Calculations on GaIn$_{3}$Li$_{4}$Se$_{8}$ [R3m] with PBE yield a formation energy per atom of -0.8 eV/atom. Calculations on Sn$_{3}$SiGe$_{4}$ [R3] with PBE yield a formation energy per atom of 0.2 eV/atom. With PBE, we obtain for AlBiLaScO$_{6}$ [R3] (remark: doubtful: it includes the strain energy of another functional's geometry) a formation energy per atom of -2.7 eV/atom. With PET-MAD-S 1.6+D3(BJ) (machine-learned potential), we obtain for a sheet of AlCl3 [C2/m] (1 layer) a formation energy per atom of -1.8 eV/atom. With PBEsol, we obtain for delta′-NbN [P63/mmc] a formation energy per atom of -1.4 eV/atom. As measured, NbN (hexagonal) has a formation enthalpy of -56.8 kcal/mol. Calculations on SiO$_{2}$ [I4$_{1}$/amd] with PBEsol (remark: doubtful: it includes the strain energy of another functional's geometry) yield a formation energy per atom of -2.7 eV/atom. Experiment gives SiO2 (phase not stated) a formation enthalpy of -910.7 kJ/mol (298 K). With PBE, we obtain for Ga$_{3}$InAl$_{2}$As$_{4}$N$_{2}$ [Cm] (remark: doubtful: it includes the strain energy of another functional's geometry) a formation energy per atom of -0.3 eV/atom. Calculations on BiAu$_{3}$Ag$_{2}$ [R32] with PET-OMat-S (machine-learned potential) yield a formation energy per atom of 0.0 eV/atom. With LDA, we obtain for AlGaO$_{3}$ [R32] (remark: doubtful: it includes the strain energy of another functional's geometry) a formation energy per atom of -2.8 eV/atom. With LDA, we obtain for BaGe$_{3}$ [P6$_{3}$/mmc] a formation energy per atom of -0.4 eV/atom. Calculations on Zn$_{2}$Cd$_{2}$Te$_{3}$Se [R3m] with PET-OMAD-S (machine-learned potential) yield a formation energy per atom of -0.4 eV/atom. Calculations on L12 Co$_{3}$Ta [Pm-3m] with WC (remark: doubtful: it includes the strain energy of another functional's geometry) yield a formation energy per atom of -0.3 eV/atom. With PBE, we obtain for TiHfO$_{4}$ [P2/c] a formation energy per atom of -3.3 eV/atom. As measured, TiHfO4 (orthorhombic alpha-PbO2 type, disordered, Pbcn) has a formation enthalpy of -2034 kJ/mol, or -3.513 eV/atom (powder, 298 K, oxide-melt solution calorimetry with tabulated oxide enthalpies). Calculations on MnFe2Ni [P4/mmm] with LDA (remark: doubtful) yield a formation energy per atom of 0.0 eV/atom. With PET-OMat-S (machine-learned potential), we obtain for CoGa3 [P42/mnm] a formation energy per atom of -0.3 eV/atom. Experiment gives CoGa3 (P42/mnm) a formation enthalpy of -118 kJ/mol (give or take 0.023, by high-temperature direct synthesis calorimetry). With SevenNet-l3i5 (machine-learned potential), we obtain for Ca2Zr2SO5 [Pmn21] a formation energy per atom of -2.9 eV/atom. Calculations on TiO2 [Pnma] with MACE-MPA-0 (machine-learned potential) (remark: doubtful) yield a formation energy per atom of -3.2 eV/atom. Measurements on TiO2 (phase not stated) find a formation enthalpy of -944.7 kJ/mol (298 K). Calculations on VCrTe3 [R-3] with LAK (remark: doubtful: it includes the strain energy of another functional's geometry) yield a formation energy per atom of -0.4 eV/atom. Calculations on InAlAsSb [R3m] with PET-OMat-S (machine-learned potential) yield a formation energy per atom of -0.2 eV/atom. With WC, we obtain for α-PbMgNa$_{2}$ (remark: doubtful: it includes the strain energy of another functional's geometry) a formation energy per atom of -0.2 eV/atom. With PET-OMat-S (machine-learned potential), we obtain for Ag$_{3}$NaSb$_{4}$Se$_{7}$S [R3m] a formation energy per atom of -0.3 eV/atom. Calculations on In$_{2}$CaSi$_{2}$ [P4mm] with MACE-MPA-0 (machine-learned potential) yield a formation energy per atom of 0.1 eV/atom. With PBEsol, we obtain for LaNi2Ge2 [I4/mmm] a formation energy per atom of -0.7 eV/atom. Calculations on InAuSb [Amm2] with optB88-vdW (remark: doubtful: it includes the strain energy of another functional's geometry) yield a formation energy per atom of 0.0 eV/atom.